DFT results

1. KAlS2 (#166): PET-OMAD-S (machine-learned potential) volume per atom 20.1 Å^3/atom
2. Nb4Mo3Pt (#47), +3% isotropic strain within the (001) plane: r2SCAN meta-GGA volume per atom 17.2 Å^3/atom
3. Al5As2Sb3 (R3m): PET-OMat-S (machine-learned potential) volume per atom 27.5 Å^3/atom
4. Lu2OSeF2 (#166): r2SCAN meta-GGA volume per atom 14.7 Å^3/atom
5. ZnO (P42/mmc): MS-B86bl volume per atom 12.4 Å^3/atom; vs experiment: ZnO (P63mc): volume 11.90 Å³/atom (293 K, diffraction)
6. L12 TiIr3 (#221): HSE06 hybrid DFT volume per atom 14.1 Å^3/atom; vs experiment: volume 14.36 Å³/atom (diffraction)
7. Ca2AlIn3O8 (#6): GGA-PBEsol volume per atom 13.0 Å^3/atom
8. Ru2N (#194): GGA-PBEsol volume per atom 10.8 Å^3/atom
9. SrZn2AlGe (I4mm): HISS volume per atom 20.5 Å^3/atom
10. Zr2AuAg (#47): GGA-PBEsol volume per atom 18.9 Å^3/atom
11. Ca4AuZn (#123): SG4 volume per atom 29.0 Å^3/atom
12. Zn5S2SeTe2 (C2/m): PET-OMat-S (machine-learned potential) volume per atom 21.0 Å^3/atom
13. Ba2ZrSnO6 (#225): SevenNet-0 (machine-learned potential) volume per atom 15.0 Å^3/atom
14. Bi2Se3 (bismuth(III) selenide) (#164): r²SCAN+rVV10 volume per atom 29.6 Å^3/atom; vs experiment: Bi2Se3 (R-3m): volume 28.38 Å³/atom (diffraction)
15. ScAgSSe (R3m): r2SCAN meta-GGA volume per atom 22.4 Å^3/atom
16. Ca2Ag5AuGa4 (#71): GGA-PBEsol volume per atom 19.0 Å^3/atom